r2SCAN gives SiO2 in P21/c an atomic volume of 14.2 Å³ per atom. Measurements on SiO2 (P3221) find a volume of 13.03 Å³/atom (diffraction).
r2SCAN gives ordered AlTlS0.5Se1.5 in No. 156 ((0001) in-plane biaxial strain of -1%) an atomic volume of 22.8 Å³ per atom.
r2SCAN+D3(BJ)-ATM predicts that ordered In0.125Ga0.875Se0.75S0.25 in No. 156 ([11-20] axis strained uniaxially by +1%) has an atomic volume of 24.7 Å³ per atom.
PBEsol gives ZnAlAsSe in No. 160 an atomic volume of 22.6 Å³ per atom.